Computed values

PBEsol predicts that Na2BrCl (P4/mmm) has a density of 2.768 g/cm³, a mean distance to the nearest neighbour of 2.890 Å, a mean distance from Cl to its 6 nearest neighbours of 2.892 Å and a mean distance from Br to its 6 nearest neighbours of 2.892 Å.

HSE06 gives the (100) surface of MgAg2GeTe4 (I-42m) (6.3 Å film) an electron affinity of 3.75 eV.

PBEsol predicts that the (101) surface of Pu2Pd2In (P4/mbm) (6.9 Å film) (remark: not the ground state) has a net moment of 2.27 μB/atom.

rMS-RPBEl gives a (110) slab of Ti2WAl intermetallic (P4/mmm) (6.8 Å thin film) a density of states within about 0.2 eV of the Fermi level of 1.191 states/eV per atom.

PBEsol gives cubic antiperovskite Na3SeH a lattice constant a of 4.499 Å, a density of 2.717 g/cm³, a mean distance to the nearest neighbour of 2.436 Å and a mean distance from Se to its 12 nearest neighbours of 3.181 Å. Measurements on it find a = 4.559 Å (cubic antiperovskite, 300 K, synchrotron powder XRD).

HSE06 gives BaBi5 (Immm) (remark: doubtful: it includes the strain energy of another functional's geometry) an energy of formation of -0.31 eV/atom.

PBEsol gives a neutral vacancy on the rhodium sublattice (VRh) (5-fold site) in magnesium rhodium silicide MgRh6Si4 (P-6m2) (33 atoms/cell) a density of states within about 0.4 eV of the Fermi level of 0.372 states/eV per atom.

SevenNet-l3i5 (machine-learned potential) gives InAl2BP4 (Amm2) a shear modulus (Hill average) of 39.62 GPa, a Young's modulus (Hill average) of 99.33 GPa, a Poisson's ratio (Hill average) of 0.254, a Vickers hardness (empirical estimate) of 5.982 GPa, a longitudinal speed of sound in a polycrystal of 6.055 km/s and a transverse speed of sound in a polycrystal of 3.479 km/s.

r2SCAN gives the (100) surface of Hg5SeTe4 (I-4) (10.2 Å film) a mean distance to the nearest neighbour of 2.660 Å, a distance between the film's outermost nuclei of 9.697 Å and a shortest distance between two atoms of 2.488 Å.

HSE06 gives the (11-20) surface of Cu6InSn (P-6m2) (10.9 Å film) a calculated band gap of 0.00 eV.

BEEF-vdW predicts that a (110) slab of V2MoCr intermetallic (P4/mmm) (8.4 Å thin film) (remark: doubtful: it includes the strain energy of another functional's geometry) has a surface energy of 2.79 J/m2.

r2SCAN+rVV10 gives W2Se3Te (Pm) a calculated band gap of 0.00 eV.

PBEsol predicts that neutral ruthenium on the gallium site (RuGa) in MnRuNiGa intermetallic (F-43m) (32 atoms/cell) (remark: doubtful: the cells may be in different spin or electronic states, so their differences needn't come from the stated change) has a density of states within about 0.4 eV of the Fermi level of 0.867 states/eV per atom, a spin polarisation near the Fermi level of 40.46 % and a net spin moment of the cell of 28.44 μB.

HSE06 gives a substitutional cobalt impurity at the iron site (CoFe) (4-fold site) in H3Fe2O3Cl (R-3m) (site fraction 1/8) a calculated gap between filled and empty levels of 2.927 eV, a net spin moment of the cell of 31 μB and a largest spin moment on one atom of 3.630 μB.

HSE06 predicts that neutral aluminum on the phosphorus site (AlP) in InAl2NP2 (I-4m2) (30 atoms/cell) has a calculated widest gap near the Fermi level of 0.697 eV and a calculated gap between filled and empty levels of 0.412 eV.

PBEsol gives a (110) slab of Y4RuCu3 intermetallic (P4/mmm) (7.2 Å thin film) a density of states within about 0.2 eV of the Fermi level of 0.814 states/eV per atom.

WC predicts that a substitutional lead impurity at the zirconium site (PbZr) in hafnium zirconium niobium nitride Hf2ZrNbN4 (P-6m2) (site fraction 1/4) has a density of states within about 0.4 eV of the Fermi level of 0.354 states/eV per atom.

HSE06+D3(BJ) gives a free-standing 2D crystal of WMoS2Te2 (Pm) (1 ML) a share of 589 nm light that the free film absorbs of 4.998 % and a share of 193 nm light that the free film absorbs of 16.68 %.

r2SCAN predicts that a substitutional arsenic impurity at the silicon site (AsSi) in cubic inverse perovskite Ca3SiO (site fraction 1/7) has a substitution energy of -1.18 eV.

HSE06 predicts that Sr substituting for Ba in BaRhIrSn2 (I-4m2) (1 in 5) has a substitution energy of 0.04 eV.

LDA predicts that a substitutional arsenic impurity at the tellurium site (AsTe) in cesium manganese telluride Cs2Mn3Te4 (Ibam) (site fraction 1/16) (remark: not the ground state; doubtful: it includes the strain energy of another functional's geometry) has a substitution energy of 0.86 eV.

r2SCAN gives a neutral vacancy on the zinc sublattice (VZn) in zinc titanium nitride ZnTiN2 (I-42d) (40 atoms/cell) a mean outward shift of the defect site's first shell of neighbours of 0.161 Å and a largest shift of a host atom of 0.162 Å.

r2SCAN gives a substitutional chlorine impurity at the oxygen site (ClO) (site 3 of 3) in ruthenium oxide Ru2O5 (C2/c) (site fraction 1/20) a substitution energy of 2.35 eV.

mBEEF gives a neutral vacancy on the boron sublattice (VB) (8-fold site) in scandium rhodium boride ScRh3B4 (P63/m) (32 atoms/cell) a density of states within about 0.4 eV of the Fermi level of 0.267 states/eV per atom.